intermetallic Ti₄NiAg in P4/mmm, -1% biaxial strain in the (110) plane by HSE -> atomic volume 15.6 Å³ per atom
Al₂Ga₂PAs₃ in P3m1, +1% uniaxial strain along [0001] by GGA-PBEsol (remark: doubtful) -> m_e* 0.08 mₑ
Hf₂ZrTiO₈ (hafnium zirconium titanium oxide) in I4̄2m by r²SCAN -> atomic volume 10.9 Å³ per atom
SrCa3Co2Ag2N2 in Fmmm by HSE -> calculated energy band gap 0.00 eV
intermetallic Pt₂PdNi₃ in P2/m by BLYP+SOC -> net magnetic moment μ 0.43 μ_B/atom
intermetallic U₂Fe₃Al in P6₃/mmc by GGA-PBEsol (remark: doubtful) -> formation energy from the elements -0.19 eV atom⁻¹
Tl₂NiSnTe₄ (thallium nickel tin telluride) in I4̄2m by HSE -> maximum site-projected spin moment 1.380 μ_B
AgZnTe₂ (silver zinc telluride) in Amm2 by PET-OMAD-S (machine-learned potential) -> isotropic shear modulus μ (Hill approximation) 9.32 GPa, polycrystalline Young's modulus (Hill) 26.30 GPa, ω_max(Γ) of the simulation cell 183.2 cm⁻¹, E − E(I4̄2d ordering) -5.859 meV per atom, Hill-averaged Poisson ratio 0.411, polycrystalline P-wave velocity 3.176 km/s
K₂PbZn₂S₄ (potassium lead zinc sulfide) in C2/m by HSE -> ρ 3.943 g cm⁻³, mean nearest-neighbor separation 2.612 Å, unit cell dimension a 15.75 Å, unit-cell parameter b 4.016 Å, c-axis length 7.827 Å, ∠(a, c) of the conventional cell 112.2 deg
Nb3Ru4In in R-3m, +0.75% biaxial strain in the (0001) plane by rMS-RPBEl -> mean density of states in a window of roughly ±0.2 eV centred on E_F 1.063 states/eV per atom
Ag₂ZnCl₄ (silver zinc chloride) in C2 by GFN1-xTB (tight binding) -> calculated energy band gap 3.32 eV
1T-PdSe2 in P-3m1, started as C2/m by HSE12 -> calculated energy band gap 0.00 eV [observed: PdSe2 (layered pentagonal, Pbca): band gap 0.5 eV (optical transmission and reflection)]
intermetallic Sr₂Au₁₀AlGa in P4̄m2, -3% uniaxial strain along [001], other dimensions held by r²SCAN -> mean density of states in a window of roughly ±0.4 eV centred on E_F 0.312 states/eV per atom, uniaxial stress (+ tensile, − compressive) -6.514 GPa
intermetallic Zr₂VCu₃ in P4/mmm by PET-OMat-S (machine-learned potential) -> second-order elastic constant C11 109.7 GPa, second-order elastic constant C12 125.8 GPa, second-order elastic constant C13 120.5 GPa, second-order elastic constant C33 136.3 GPa, second-order elastic constant C44 49.56 GPa
MgScAlTe₄ (magnesium scandium aluminum telluride) in I4̄, -0.5% uniaxial strain along [110] by SevenNet-0 (machine-learned potential) -> E(ε) − E(0) 0.093 meV per atom, uniaxial stress (+ tensile, − compressive) -0.174 GPa
intermetallic CaIn₂Bi₂ in P6₃/mmc by GGA-PBEsol -> atomic volume 33.6 Å³ per atom
CoMnS3 in P21/m by PET-OMat-S (machine-learned potential) -> atomic volume 15.5 Å³ per atom
intermetallic AgCu₇ in Fm3̄m by WC -> formation energy from the elements 0.07 eV atom⁻¹
intermetallic MnCoPd₂Ni₂ in P2/m, +0.75% uniaxial strain along [010] by r²SCAN -> mean density of states in a window of roughly ±0.2 eV centred on E_F 0.661 states/eV per atom, spin polarization P close to the Fermi level -54.85 %, maximum site-projected spin moment 3.729 μ_B, E(ε) − E(0) 0.332 meV per atom, uniaxial stress (+ tensile, − compressive) 0.928 GPa
Hf₄CN₂ in P1 by MACE-MPA-0 (machine-learned potential) -> E − E(C2/m ordering) -21.80 meV per atom
Pd9Ni2Au in P4/mmm, at 3 GPa by GGA-PBEsol -> unit cell dimension a 3.826 Å, c-axis length 11.42 Å, ρ 12.64 g cm⁻³, mean nearest-neighbor separation 2.665 Å, minimum first-shell coordination distance d_min of Pd 2.655 Å, d_max from Pd to its first coordination shell 2.782 Å
AuGeSb in F-43m, +3% uniaxial strain along [110] by DFT-LDA -> mean density of states in a window of roughly ±0.2 eV centred on E_F 0.294 states/eV per atom, average v_F 7.611 10⁵ m/s
intermetallic Zr₃RuZn₂ in I4/mmm, I4/mmm order with 67% unlike pairs by r²SCAN -> mean density of states in a window of roughly ±0.4 eV centred on E_F 0.560 states/eV per atom, E − E(P4/mmm ordering) 49.22 meV per atom
intermetallic Nb₄W₂CoCu in R3̄m by r²SCAN -> net magnetic moment μ 0.17 μ_B/atom